First-principles data

We ran r2SCAN on MnNb₂O₆ [P4₂/mnm] and found that its volume is 11.7 Å³ per atom. Measurements on MnNb2O6 (Pbcn) find a volume of 11.73 Å³/atom (diffraction). We ran SevenNet-0+D3(BJ) (machine-learned potential) on PSF₃ [Pmn2₁] (remark: doubtful: it relaxed to a cell whose proportions differ from the given one's by over 8%) and found that its volume is 17.6 Å³ per atom.